Simulation summary

In the lab, CoSb3 (Im-3) shows a bulk modulus of 90 GPa (skutterudite, 298 K, 99% dense). At the B3LYP level, CoSb3 (Im-3) shows a bulk modulus K of 77 GPa.
As measured, NaClO3 (P213) has a bulk modulus of 25.89 GPa (cubic, 298 K, adiabatic, from single-crystal constants, resonance). At the revPBE level, NaClO3 (P213) shows a bulk modulus K of 17 GPa.
In experiments on SrF2 (Fm-3m), the bulk modulus is 70 GPa (cubic, 293 K, polycrystal average from single-crystal data). At the HSE06 hybrid DFT level, cubic strontium fluoride shows a bulk modulus K of 70 GPa.
Experiment gives Y2Ti2O7 (Fd-3m) a bulk modulus of 204 GPa (high-pressure X-ray diffraction). According to rVV10, pyrochlore Y2Ti2O7 (Fd-3m) has a bulk modulus K of 187 GPa.